DFT results

Hf₂Zr₄CP₅ [P3m1, No. 156] was studied in SevenNet-0 (machine-learned potential) (remark: without LO-TO splitting), where its top optical phonon equals 427 cm-1.
Within DFT (PBE), Al₂CS [R3m, No. 160] (uniaxial strain ∥ [11-20]: -1%) (remark: without LO-TO splitting) is found to have a top optical phonon of 719 cm-1.
Zr₃V₃C₄ [P3m1, No. 156] was studied in optB88-vdW (remark: doubtful), where its density of states within about 0.2 eV of the Fermi level equals 0.471 states/eV per atom.
Within DFT (PBE), Ag2TaNbS6 [Pmc21] is found to have a volume of 23.2 Å³/atom.
Within DFT (PBE), Mg₃Zn₅O₈ [Pm, No. 6] (+2.25% shear deformation between [001] and [010]) is found to have a calculated smallest direct gap of 1.510 eV.
Within PBE+D3(BJ), MoSSe [P-3m1] (+3% uniaxial strain along [0001]) is found to have a calculated band gap of 0.74 eV. In the lab, MoSSe (P3m1) shows an optical gap of 1.68 eV (film, 1 layer, photoluminescence).
TiMoCo4 [F-43m] was studied in MACE-MPA-0 (machine-learned potential), where its lowest optical phonon at the zone centre (negative if imaginary) equals 36.43 cm⁻¹.
Within WC, α-B [R-3m, No. 166] is found to have a hole mass (harmonic mean over directions) of 0.281 m_e. In experiments on B (β-rhombohedral, R-3m), the hole mass is 1.8 m_e.
HfSSe [P3m1, No. 156] was studied in r²SCAN+rVV10 (remark: doubtful: it includes the strain energy of another functional's geometry), where its energy of formation equals -1.72 eV/atom.
Within PBE+D3(BJ), BaMg2Bi2 [P-3m1] (-3% biaxial strain in the (0001) plane) is found to have a calculated smallest direct gap of 0.495 eV.
GeSi₃ [Fmm2, No. 42] (uniaxial strain ∥ [001]: -0.5%) was studied in hybrid DFT (HSE06), where its calculated band gap equals 0.65 eV.
Within DFT (PBEsol), GaIn₃O₆ [R3, No. 146] (in the ScIn₃O₆ lattice) (remark: doubtful) is found to have a hole mass (harmonic mean over directions) of 1.653 m_e.
Within PBE+D3(BJ), V₂WMoS₈ [Pmm2, No. 25] (remark: doubtful) is found to have a density of states within about 0.4 eV of the Fermi level of 0.458 states/eV per atom.
Within rSCAN, NdO [Fm-3m, No. 225] is found to have a calculated band gap of 0.00 eV. In experiments on NdO (Fm-3m), the band gap is 0 eV (NaCl type, metallic, no gap).
Cu₇Zn [P2/m, No. 10] was studied in GFN1-xTB (tight binding), where its shear modulus (Hill average) equals 9.96 GPa and its Young's modulus (Hill average) equals 28.12 GPa.
WMo [Amm2, No. 38] was studied in DFT (PBEsol), where its lattice constant a equals 4.445 Å, its lattice constant b equals 3.142 Å, its lattice constant c equals 13.33 Å, its density equals 14.98 g/cm³, its mean distance to the nearest neighbour equals 2.717 Å and its shortest distance from W to its first shell of neighbours equals 2.714 Å.
WMo₃Se₈ [P-6m2, No. 187] was studied in hybrid DFT (HSE06), where its calculated band gap equals 1.37 eV.
TiSi₂C₃ [P3m1, No. 156] was studied in r²SCAN+rVV10, where its energy of formation equals 0.34 eV/atom.
A two-dimensional crystal of WMoO₆ was studied in r²SCAN+rVV10 (remark: doubtful), where its electron affinity equals 7.14 eV.
PbSrZr₂O₆ [Fm-3m, No. 225] (in the PbSrTi₂O₆ lattice) was studied in DFT (LDA), where its calculated band gap equals 3.39 eV.
Within MACE-MPA-0 (machine-learned potential), cubic RbPbBr3 [Pm-3m] is found to have a bulk modulus of 20 GPa.
PtNiSi [P6₃/mmc, No. 194] (at p = 7.5 GPa) was studied in PET-OMAD-S (machine-learned potential), where its volume equals 12.0 Å³/atom.
Ga₂TeSe [P3m1, No. 156] was studied in MACE-MPA-0+D3(BJ) (machine-learned potential), where its volume equals 26.9 Å³/atom.
Within DFT (PBE), CsKPdF₆ [F-43m, No. 216] (in the CsKNiF₆ lattice) is found to have a calculated smallest direct gap of 2.235 eV.